Calculated properties

Formula, Symmetry, System, lab value, Functional, Remark, Result
Bi2FeInO6, R3, -, -, DFT (PBE), -, max. atomic spin moment ms 3.934 μ_B
Li4AgFeO4, #41, -, -, r2SCAN meta-GGA, -, max. atomic spin moment ms 3.980 μ_B
SbFeNi2O6, #146, (0001) in-plane biaxial strain of +1%, -, DFT (PBE), -, max. atomic spin moment ms 1.517 μ_B; average in-plane stress (σxx + σyy)/2 (tensile > 0) 3.099 GPa
Ni2Ti2N3F3, #146, (0001) in-plane biaxial strain of -1%, -, DFT (PBE), -, max. atomic spin moment ms 1.363 μ_B; strain energy 2.504 meV/atom; average in-plane stress (σxx + σyy)/2 (tensile > 0) -3.234 GPa
ZrCo6Tl6, Immm, -, -, DFT (PBE), -, max. atomic spin moment ms 1.500 μ_B
Mn8CoNiO10, #1, -, -, r2SCAN meta-GGA, -, max. atomic spin moment ms 4.440 μ_B
Co2In3Si, Fd-3m, -, -, DFT (PBE), -, max. atomic spin moment ms 0.000 μ_B
CrGeTe3, R-3, -, "ordered moment 3 μB (layered van der Waals crystal, ferromagnetic, single crystal, for Cr, 10 K, magnetization)", DFT-LDA, -, max. atomic spin moment ms 2.811 μ_B
monoclinic FePO4, P21/c, -, "FePO4 (Pnma): ordered moment 4.15 μB (for Fe, at 2 K, by neutron diffraction, on a powder)", PBE+U, -, max. atomic spin moment ms 4.320 μ_B
rhombohedral chromium tribromide, -, "-1.5% uniaxial deformation along [1-100], cell otherwise fixed", "CrBr3 (R-3): ordered moment 2.74 μB (for Cr, extrapolated to 0 K, by neutron diffraction, on a powder)", WC, -, max. atomic spin moment ms 3.081 μ_B
CrPtTe4, #10, 8 GPa, -, HSE06 hybrid DFT, -, max. atomic spin moment ms 3.140 μ_B
barium manganese fluoride, #36, "spin-polarized, FM", "BaMnF4 (Cmc21): ordered moment 4.8 μB (for Mn, neutron diffraction)", r2SCAN meta-GGA, -, max. atomic spin moment ms 4.610 μ_B
monoclinic nickel tungstate, -, "+3% uniaxial deformation along [100], cell otherwise fixed", "NiWO4 (P2/c): ordered moment 2.25 μB (for Ni, by neutron diffraction, on a single crystal)", DFT (PBEsol), not the ground state, max. atomic spin moment ms 1.518 μ_B; strain energy 6.599 meV/atom; axial stress under uniaxial loading (tensile positive) 6.609 GPa
nickel(II) chloride, -, "ultrathin sheet, ε_biax = -1.2% in plane", -, DFT (PBEsol), -, max. atomic spin moment ms 1.441 μ_B; strain energy 2.815 meV/atom; average in-plane stress (tensile positive) -0.912 N/m
TiV4CuBi2, #140, -, -, DFT (PBE), -, max. atomic spin moment ms 1.130 μ_B
CdCl2-type CoCl2, R-3m, +1.6% uniaxial strain along [11-20], "unstrained CoCl2 (rhombohedral, R-3m): ordered moment 3.1 μB (for Co, neutron diffraction)", LDA (VWN), -, max. atomic spin moment ms 2.484 μ_B